{"formula": "ScAuSi", "sg": "P-6m2", "xc": "r2SCAN", "lattice parameter a [Å]": 4.223, "length of lattice vector c [Å]": 6.880, "expt.": "a = 4.212, c = 6.803 Å (diffraction)"}
{"formula": "orthorhombic Hf2CSi", "sg": "Pmc21", "xc": "PBEsol", "density of electronic states g(E) within roughly 0.4 eV on either side of the Fermi level [states/eV per atom]": 0.273}
{"formula": "hexagonal-diamond germanium(10-10) slab", "sg": "P63/mmc", "case": "d_slab = 10.4 Å, hydrogen termination", "xc": "HSE06", "ionization potential [eV]": 4.69}
{"formula": "WMoTe4", "sg": "Pmmn", "xc": "optB88-vdW", "bulk modulus B_0 [GPa]": 38}
{"formula": "monoclinic CdBiO2Br", "sg": "P21/m", "xc": "PBEsol", "shortest nearest-neighbor distance [Å]": 2.131}
{"formula": "tetragonal MnFeNi2", "sg": "I-4m2", "xc": "MEAM (force field)", "bulk modulus B_0 [GPa]": 167}
{"formula": "tetragonal Mg2AgAu", "sg": "P4/mmm", "xc": "LDA", "density of electronic states g(E) within roughly 0.4 eV on either side of the Fermi level [states/eV per atom]": 0.279}
{"formula": "Ge4SSeTe2", "sg": "Pm", "case": "Bi substituting for Se, 1 in 4", "xc": "PBEsol", "lattice parameter a [Å]": 4.179, "b lattice parameter [Å]": 4.026, "length of lattice vector c [Å]": 11.46, "mean distance between the dopant and its 6 nearest neighbours [Å]": 2.938, "volume change per atom [%]": 0.887}
{"formula": "tetragonal In2AlAs3", "sg": "I-4m2", "xc": "PBE", "V/N [Å³ per atom]": 27.3}
{"formula": "tetragonal Cr3GeN(100) slab", "sg": "P-421m", "case": "10.6 Å thick layer", "xc": "PBE", "remark": "doubtful", "work function φ [eV]": 3.76}
{"formula": "β-tin nitride", "case": "boron-on-tin substitution, 1 of 12 replaced", "xc": "LDA", "remark": "doubtful", "computed maximum bandgap in the neighbourhood of the Fermi energy [eV]": 0.430, "expt.": "undoped Sn3N4 (γ, spinel, Fd-3m): band gap 1.55 eV"}
{"formula": "L12 MnZn3(111) slab", "sg": "Pm-3m", "case": "4.4 Å thick layer", "xc": "PBE", "remark": "not the ground state; doubtful", "spin polarization near the Fermi level [%]": -50.53}